Computed values

1. AuBiO2 [P63/mmc]: GGA-PBEsol refractive index n (λ = 193 nm) 1.667, extinction coefficient at 193 nm 1.804, long-wavelength refractive index n∞ averaged over polarisation directions 2.639
2. Ru₂Ni₆Si₃Ge [Pm, No. 6], +1% biaxial strain parallel to (100): r²SCAN longest Si bond length in the first coordination shell 2.579 angstrom, strain perpendicular to the (100) plane -1.276 %
3. TiS₂, 2D slab, biaxial in-plane strain ε = +1%: r²SCAN mean nearest-neighbour (NN) spacing 2.432 angstrom, thickness excluding van der Waals radii 2.779 angstrom, minimum first-shell distance around S 2.432 angstrom, longest S bond length in the first coordination shell 2.432 angstrom
4. Co₃PtNi₄ [P4/mmm, No. 123]: r²SCAN formation enthalpy 0.00 eV per atom
5. V3PdCu [I4mm], -1.5% biaxial strain in the (001) plane: PET-OMat-S (machine-learned potential) mean atomic volume 13.3 Å3/atom
6. LaSH [P6̄m2, No. 187], under an applied pressure of 9 GPa: GGA-PBEsol computed band-gap energy 1.74 eV
7. ScAgCr2O8 [I-4m2], at 4 GPa: HSE mean atomic volume 12.1 Å3/atom
8. HfFe2Ge [Fm-3m]: vdW-DF (remark: doubtful: the gap is so narrow that the bands may be crossed or inverted) computed lowest direct bandgap 0.116 eV
9. BaIrGa₂ [Cmmm, No. 65]: GGA-PBEsol computed band-gap energy 0.00 eV
10. La₂Ni₃MnPb₄ [P4̄m2, No. 115]: GGA-PBEsol (remark: not the ground state) DOS near EF (about ±0.2 eV) 0.691 states/eV per atom, maximum spin magnetic moment on a single atom 3.570 Bohr magnetons
11. HfZrMn4 [F-43m], spins parallel: GGA-PBEsol DOS near EF (about ±0.2 eV) 1.068 states/eV per atom, spin polarization ratio near the Fermi energy 36.88 %, maximum spin magnetic moment on a single atom 0.788 Bohr magnetons
12. A15 V₃Au, under uniaxial strain of +1% in the [110] direction: CHGNet 0.3.0 (machine-learned potential) mean atomic volume 14.5 Å3/atom; vs experiment: unstrained V3Au (Pm-3m): volume = 15.57 Å³/atom (diffraction)